Calculated properties

Formula	Symmetry	System	Theory	Calculated band gap [eV]	experimental value
GaAl3P2As2	P3m1	(11-20) surface, 3.9 Å film	HISS	3.04	-
Cu2 Ga1 Pd1 Zr8	P422	-	SG4	0.00	-
Ag1 Au1 Sc1 Y1	-	(110) slab, approx. thickness 10 Å, Zn instead of the outermost Ag	GGA-PBEsol	0.00	-
Fe1 Pt2	-	(10-10) slab, approx. thickness 13 Å, Mn instead of the outermost Fe	HSE	0.00	-
Ga2 Sr1 Zn1(110) surface	Cmcm	film thickness 8.5 Å	r²SCAN	0.00	-
Fe2 Ir1 Rh6	C2/m	-	PBEsol+DMFT	0.00	-
As1 Ba2 Bi1 Hg1(100) surface	Cmc21	film thickness 9.6 Å	HSE	0.64	-
C4 Hf5 N1	C2/m	-	HSE	0.00	-
HfZr3Cl8	Cm	-	HSE06+D3(BJ)	1.34	-
CoPt2Ni4	-	(100) film, about 8 Å thick (on the ordered crystal's own axes), with Fe for the outermost Pt	HSE	0.00	-
Ru1 Zr5(100) surface	C2/m	film thickness 10.2 Å	r2SCAN+SOC	0.00	-
ordered In0.8Al0.2P0.4Sb0.6	C2	-	HSE	0.90	-
TiSi2-type RuAl2(001) surface	-	film thickness 6.6 Å	r²SCAN	0.00	bulk RuAl2 (Fddd): band gap = 0.3 eV (polycrystal, 95% dense, Arrhenius fit of resistivity above 500 K)
Ba1 Bi1 Cd1 F1(100) surface	P4/nmm	film thickness 4.6 Å	HSE	0.81	-
I1 Li2 O6 Y1(11-20) surface	R-3	film thickness 5.1 Å	r²SCAN	1.60	-
Cu1 Ni1 Zr2(010) surface	P21/m	film thickness 4.1 Å	HSE	0.00	-